DFT results

Crystal & Space group & Functional & Remark & Formation energy [eV/atom] & experimental value \\
\hline
NbTiZrN₃ & Imm2 & r2SCAN meta-GGA & - & -1.69 & - \\
NbAs₂ (niobium diarsenide) & C2/m & DFT-LDA & doubtful: it includes the strain energy of another functional's geometry & -0.60 & - \\
Nb₃Na₂KS₉ & P3m1 & DFT (PBEsol) & doubtful: it includes the strain energy of another functional's geometry & -0.89 & - \\
Al₂BaTe₄ & I422 & PET-MAD-S 1.6+D3(BJ) (machine-learned potential) & - & -1.07 & - \\
AlB₃N₂AsP & Cm & DFT (PBE) & - & -0.14 & - \\
Cu₂SrS₂ & I4/mmm & DFT (PBEsol) & - & -0.96 & - \\
GaAlIn₄As₆ & Cm & r2SCAN meta-GGA & - & -0.43 & - \\
Pb2STe & R-3m & DFT-LDA & doubtful: it includes the strain energy of another functional's geometry & -0.47 & - \\
beta-ditantalum nitride & - & r2SCAN meta-GGA & - & -1.03 & formation enthalpy = -270.7 kJ/mol (298.15 K, combustion bomb calorimetry) \\
WMo₂Hf₃N₆ & P6̄2m & vdW-DF-C09 & doubtful: it includes the strain energy of another functional's geometry & -1.28 & - \\
PdNiGe2 & Pmn21 & optB88-vdW & doubtful: it includes the strain energy of another functional's geometry & -0.32 & - \\
TaLaMg₂O₆ & R3̄ & DFT (PBEsol) & - & -2.99 & - \\